Simulation summary

DFT-PBEsol predicts that LaPtNi in Imma has an average volume per atom of 17.7 Å³ per atom.

DFT-HSE06 predicts that Sc₃Co₆In₂Ga in C2/m has an average volume per atom of 14.0 Å³ per atom.

PBEsol+D3(BJ) gives AgZn₂InO₄ in I-42m an average volume per atom of 13.5 Å³ per atom.

DFT (LDA) predicts that CrRh₂ in P6₃/mmc (+2% (11-20) biaxial strain) has an average volume per atom of 12.9 Å³ per atom.

DFT-PBEsol predicts that CuInTe2 in I-42d has an average volume per atom of 29.6 Å³ per atom. As measured, it has a volume of 29.33 Å³/atom (diffraction).

DFT-HSE06 predicts that anticotunnite Li₂O (-0.8% axial strain in the [100] direction) has an average volume per atom of 7.5 Å³ per atom. Measurements on unstrained Li2O (Fm-3m) find a volume of 8.22 Å³/atom (diffraction).

DFT-r2SCAN predicts that BeZnGe₂Sb₄ in I-4 has an average volume per atom of 26.9 Å³ per atom.

MACE-MPA-0 (machine-learned potential) predicts that Li₂TlAs in Fm-3m has an average volume per atom of 19.2 Å³ per atom.

vdW-DF3-opt2 predicts that MgZn3Se4 in P-43m has an average volume per atom of 23.7 Å³ per atom.

AM05 predicts that W3Mn in Cmmm has an average volume per atom of 14.4 Å³ per atom.

r²SCAN+SOC gives LaThN₂I in P2₁/m (external pressure of 3 GPa) an average volume per atom of 24.6 Å³ per atom.

DFT-HSE06 gives rock-salt BaO in Fm-3m (+0.8% uniaxial strain along [001]) an average volume per atom of 21.2 Å³ per atom.

DFT-r2SCAN gives In₃GaP₃Bi in Pmm2 an average volume per atom of 26.8 Å³ per atom.

DFT-r2SCAN predicts that ordered Ti₂.₅Hf₀.₅Sb in P-4m2 has an average volume per atom of 18.3 Å³ per atom.

OFR2 gives Pt₃Cu in P4/mmm an average volume per atom of 14.2 Å³ per atom.

optB88-vdW gives WTiSi2 in P21/m an average volume per atom of 14.7 Å³ per atom.

vdW-DF-cx predicts that KNaCdSnS₄ in I-4 (remark: doubtful: it relaxed to a cell whose proportions differ from the given one's by over 8%) has an average volume per atom of 26.4 Å³ per atom.

DFT (LDA) predicts that LiTe in P-1 has an average volume per atom of 25.8 Å³ per atom.

r²SCAN+rVV10 predicts that ordered Ge₀.₅Sn₀.₅ in Pmna has an average volume per atom of 28.3 Å³ per atom.

DFT-PBEsol predicts that Na2ZnSnSeTe3 in Cm has an average volume per atom of 33.4 Å³ per atom.

r²SCAN+rVV10 predicts that Ir₂NiAgAl₄ in Cmmm has an average volume per atom of 13.6 Å³ per atom.

DFT-PBEsol gives InSi in Cmcm an average volume per atom of 21.0 Å³ per atom.

DFT-PBEsol predicts that Si2GeSn in P3m1 (-3% biaxial strain in the (10-10) plane) has an average volume per atom of 23.0 Å³ per atom.

DFT-r2SCAN predicts that HfSi in Fm-3m has an average volume per atom of 19.1 Å³ per atom. Measurements on HfSi (Pnma) find a volume of 16.97 Å³/atom (diffraction).

DFT-r2SCAN gives ordered LiCl₀.₇₅Br₀.₂₅ in Pm-3m (+2.4% (001) biaxial strain) an average volume per atom of 18.3 Å³ per atom.

DFT (LDA) gives InGa₂AsSb₂ in P3m1 an average volume per atom of 27.9 Å³ per atom.

DFT-PBEsol predicts that SnPb₄SeTe₄ in C2/m (+2% axial strain in the [001] direction) has an average volume per atom of 32.1 Å³ per atom.

vdW-DF-C09 gives Y₄Au₃Li in P4/mmm an average volume per atom of 22.4 Å³ per atom.

DFT-r2SCAN gives InAl₃Sb₂As₂ in Amm2 an average volume per atom of 27.4 Å³ per atom.

optB88-vdW predicts that GeS₂ in P3₁21 (-0.75% (0001) biaxial strain) has an average volume per atom of 23.1 Å³ per atom. Experiment gives unstrained GeS2 (I-42d) a volume of 22.88 Å³/atom (diffraction).

DFT-r2SCAN predicts that AgCuSn₄ in P4/mmm has an average volume per atom of 23.9 Å³ per atom.

PET-OMAD-S (machine-learned potential) predicts that KNbO₃ in Amm2 has an average volume per atom of 12.9 Å³ per atom. Measurements on KNbO3 (Amm2) find a volume of 12.94 Å³/atom (diffraction).